Calculated properties

DFT-PBE run on Co6H2MnZn (Fm-3m) finished: volume = 9.3 Å³/atom
r²SCAN+rVV10 run on InS2Tl-II finished: volume = 23.8 Å³/atom; vs lab value: volume 23.39 Å³/atom (diffraction)
r²SCAN+rVV10 run on H5MgRb3 (I4/mcm) finished: volume = 20.6 Å³/atom; vs lab value: H5MgRb3 (P4/ncc): volume 22.23 Å³/atom (diffraction)
r²SCAN+rVV10 run on SbSe6Y3 (P21/m) finished: volume = 29.0 Å³/atom
DFT-r2SCAN run on CaLu2S4 (Pnma) finished: volume = 22.6 Å³/atom; vs lab value: volume 22.62 Å³/atom (diffraction)
DFT-PBE run on AlAs2K2Na (Ibam) finished: volume = 28.0 Å³/atom
r²SCAN+rVV10 run on Ag5Au3Hg4P8 (P2/m) finished: volume = 21.2 Å³/atom
DFT-PBE run on IO4Pr4Sb (Cmmm) finished: volume = 22.6 Å³/atom
DFT-r2SCAN run on BeMo3 (Cmcm) finished: volume = 13.6 Å³/atom
DFT-PBE run on TaO2 (I4/mcm), no spin finished: volume = 10.2 Å³/atom; vs lab value: TaO2 (I41/a): volume 11.31 Å³/atom (diffraction)
DFT-r2SCAN run on CoKO2 (I-42d) finished: volume = 14.6 Å³/atom; vs lab value: CoKO2 (P4/nmm): volume 14.36 Å³/atom (diffraction)
DFT-r2SCAN run on Al7Pt4Y3 (Immm) finished: volume = 18.4 Å³/atom
DFT-PBE run on GaLi7Rh2 (Imma) finished: volume = 14.5 Å³/atom
r²SCAN+rVV10 run on Co2STe (Pmmn) finished: volume = 15.9 Å³/atom
DFT-PBE run on Ce3HIn (Pm-3m) finished: volume = 23.7 Å³/atom
DFT-r2SCAN run on NaOSr2 (Cmme) finished: volume = 38.1 Å³/atom